GGA-PBEsol predicts that neutral antisite gold on the copper sublattice (Au_Cu) (next to 1 Al, 8 Au and 5 Cu) in tetragonal intermetallic Au5Cu4Al [P4/mmm] (40-atom simulation cell, with respect to the elemental phases) has a defect formation energy of 0.19 eV.
r2SCAN+SOC predicts that a (110)-oriented tetragonal intermetallic VPt4 surface [I4/m] (13.0 Å thick) has a density of states within about 0.2 eV of the Fermi level of 1.119 states/eV per atom.
GGA-PBEsol gives the neutral silicon vacancy (V_Si) (site 4 of 9) in monoclinic Ge7Si9 [Cm] (48-atom simulation cell, Ge-rich chemical potentials) (remark: doubtful: it relaxed to a cell whose proportions differ from the given one's by over 8%) a defect formation energy of 3.19 eV.
HSE gives boron incorporated on the carbon sublattice (B_C) in orthorhombic V3GaC (vanadium gallium carbide) [Cmcm] (substituted fraction x = 1/6) a density of states within about 0.4 eV of the Fermi level of 0.400 states/eV per atom.
SOGGA11 predicts that mercury incorporated on the cadmium sublattice (Hg_Cd) (site 1 of 2) in orthorhombic MgCd3Te4 (magnesium cadmium telluride) [Pmm2] (substituted fraction x = 1/12) (remark: doubtful: it includes the strain energy of another functional's geometry) has a substitution energy of 0.52 eV.
PBE0 predicts that In substituting for Zn in ZnCdTe2 [R3m] (1 in 7) (remark: doubtful) has a net spin moment of the cell of 1 μB.
AM05 gives In substituting for Cd (site 3 of 6) in Cd3SSe2 [P3m1] (1 in 18) (remark: doubtful) a net spin moment of the cell of 0.351 μB and a largest spin moment on one atom of 0.059 μB.
HSE gives a (100)-oriented tetragonal intermetallic Ag2In2Sn surface [P4/mbm] (4.1 Å thick) (remark: doubtful) a density of states within about 0.2 eV of the Fermi level of 0.312 states/eV per atom.
LDA gives orthorhombic Al2NiIr2Zr3Mg [Amm2] (remark: doubtful: it includes the strain energy of another functional's geometry) an energy of formation of -0.73 eV/atom.
SevenNet-l3i5 (machine-learned potential) predicts that monoclinic MgPb4Se5 (magnesium lead selenide) [C2/m] has a volume of 28.2 Å³/atom.
r2SCAN+D3(BJ) gives rhombohedral arsenic(III) telluride (remark: doubtful: two programs disagree under rVV10) a volume of 28.0 Å³/atom. As measured, As2Te3 (C2/m) has a volume of 28.35 Å³/atom (300 K, diffraction).
HSE12s predicts that the neutral copper vacancy (V_Cu) (site 3 of 3) in monoclinic intermetallic ScCu9In2 [C2/m] (36-atom supercell) has a density of states within about 0.4 eV of the Fermi level of 0.392 states/eV per atom.
GGA-PBEsol predicts that cubic NaSrAs (sodium strontium arsenide) [F-43m] has a mean electron mass of 0.17 m_e.
HSE predicts that a thin film exposing the (001) face of intermetallic Ag4Cu5 (approx. thickness: 12 Å, orientation: {531} (parent cubic basis), substitution: Pt for outermost Ag) has a work function of 4.77 eV.
GGA-PBEsol gives the neutral nickel vacancy (V_Ni) (12-fold site) in triclinic Ni12P5 (nickel phosphide) [P-1] (34-atom supercell) a mean outward shift of the defect site's first shell of neighbours of -0.049 Å and a largest shift of a host atom of 0.335 Å.
GGA-PBEsol gives copper incorporated on the zinc sublattice (Cu_Zn) (site 2 of 3) in wadsleyite-type zinc silicate (substituted fraction x = 1/8) a net spin moment of the cell of 1 μB and a largest spin moment on one atom of 0.621 μB.
LDA gives the (11-20) surface of trigonal CsAgSnCl6 (cesium silver tin chloride) [P312] (13.6 Å thick) an ionization energy of 6.60 eV.
r²SCAN gives rhombohedral intermetallic HfZrIrW3 [R3m] a density of states within about 0.4 eV of the Fermi level of 0.733 states/eV per atom, a shear modulus (Hill average) of 85.92 GPa, a Young's modulus (Hill average) of 230.0 GPa, a Poisson's ratio (Hill average) of 0.339, a longitudinal speed of sound in a polycrystal of 4.733 km/s and a transverse speed of sound in a polycrystal of 2.338 km/s.
GGA-PBEsol predicts that the neutral lanthanum vacancy (V_La) in rhombohedral intermetallic La2Ir3Ga [R-3m] (24-atom supercell) has a density of states within about 0.4 eV of the Fermi level of 0.584 states/eV per atom.
GGA-PBEsol gives Ca3HfZr2N6 [C2/m] a transverse speed of sound in a polycrystal of 4.716 km/s and an elastic Debye temperature of 660.4 K.
r2SCAN+rVV10 gives chromium incorporated on the niobium sublattice (Cr_Nb) in double perovskite strontium aluminum niobate (substituted fraction x = 1/4) a net spin moment of the cell of 1 μB and a largest spin moment on one atom of 1.109 μB.
LDA gives monoclinic CoTa2Se6 (cobalt tantalum selenide) [C2/m] (remark: doubtful: it includes the strain energy of another functional's geometry) an energy of formation of -0.57 eV/atom.
r²SCAN gives a (10-10)-oriented hexagonal intermetallic NbCu2 surface [P6_3/mmc] (8.4 Å thick) a mean distance to the nearest neighbour of 2.487 Å, a distance between the film's outermost nuclei of 7.021 Å and a shortest distance between two atoms of 2.358 Å.
r²SCAN gives MoPtPdNi [P4mm] an energy of formation of -0.13 eV/atom.
GGA-PBEsol gives monoclinic Y6TaNbO14 (yttrium tantalum niobium oxide) [C2] a volume of 13.1 Å³/atom.
GGA-PBEsol gives a (0001) film of Sc4Pd2Ag (about 15 Å thick (on the ordered crystal's own axes), with Er for the outermost Sc) a net moment of 0.35 μB/atom.
r²SCAN gives a (111)-oriented cubic zirconium trialuminide surface (9.4 Å thick) a density of states within about 0.2 eV of the Fermi level of 0.320 states/eV per atom.
GGA-PBEsol predicts that boron incorporated on the silicon sublattice (B_Si) in gamma-YDS [P2_1/c] (substituted fraction x = 1/8) (remark: doubtful: the cell isn't fully relaxed) has a net spin moment of the cell of 1 μB and a largest spin moment on one atom of 0.210 μB.
HSE gives neutral xenon at an interstitial site (Xe_i) in tetragonal intermetallic Mg2TiGa [P4/mmm] (32-atom supercell) a density of states within about 0.4 eV of the Fermi level of 0.416 states/eV per atom.
r2SCAN+SOC predicts that the (110) surface of Y2ZnIn [Fm-3m] (12.8 Å film) has a work function of 3.73 eV.
HSE predicts that orthorhombic intermetallic RuCo4Ni3 [Pmm2] has a net moment of 1.38 μB/atom.
MACE-MPA-0 (machine-learned potential) predicts that rhombohedral ZrVCN [R-3m] has a shear modulus (Hill average) of 91.24 GPa, a Young's modulus (Hill average) of 243.9 GPa, an elastic constant C11 of 404.9 GPa, an elastic constant C12 of 165.9 GPa, an elastic constant C13 of 174.8 GPa and an elastic constant C33 of 397.9 GPa.